Simulation summary

formula	symmetry	system	theory	remark	result	experiment
Ni2TiSn	Fm-3m	-	BLYP	-	volume per atom 15.0 A^3/atom	volume = 14.11 Å³/atom (diffraction)
Pb3Bi(PO4)3	Cc	-	r²SCAN, corrected for spin-orbit coupling	-	calculated direct gap Eg^dir 3.46 eV	-
lanthanum phosphate	P2_1/c, no. 14	-	optB88-vdW	-	isotropic modulus of rigidity 52.4 GPa; isotropic Young's modulus 136 GPa; isotropic transverse contraction ratio 0.301; C11 243 GPa; C12 71.0 GPa; C13 67.8 GPa	shear modulus = 58 GPa (polycrystal), Young's modulus = 133 GPa (polycrystal), Poisson's ratio = 0.28 (monazite)
Bi2Hg3S2Cl8	C2/m	on the r2SCAN+rVV10 structure	G0W0@r²SCAN	-	calculated direct gap Eg^dir 4.75 eV	band gap = 3.26 eV (optical measurement)
hausmannite (manganese(II,III) oxide)	-	-	r²SCAN	without LO-TO splitting	top zone-centre optical mode 629 1/cm	highest zone-centre phonon = 660 cm⁻¹ (tetragonal spinel, single crystal, 300 K, Raman scattering)
boron nitride	F-43m, no. 216	-	r²SCANh	-	calculated E_gap 5.76 eV	band gap = 6.36 eV (cubic)
zirconium tungstate	P2_13, no. 198	-	vdW-DF3-opt2	-	volume per atom 17.9 A^3/atom	volume = 17.44 Å³/atom (diffraction)
Heusler HfRu2Sn	-	-	PBE0	-	calculated direct gap Eg^dir 0.94 eV	-
tetragonal molybdenum disilicide	-	-	BEEF-vdW, with its ensemble's spread	-	formation energy from the elements -0.47 eV per atom	formation enthalpy = -31.48 kcal/mol (298 K)
orthorhombic germanium monosulfide	Pnma, no. 62	-	r²SCAN	-	calculated E_gap 1.38 eV	band gap = 1.56 eV (orthorhombic layered alpha-GeS, 300 K, optical absorption)
CuRbS3Zr	Cmcm, no. 63	-	r²SCAN	-	volume per atom 22.9 A^3/atom	-
δ-AsNaSe2	-	-	r²SCANh	-	volume per atom 26.8 A^3/atom	volume = 26.13 Å³/atom (diffraction)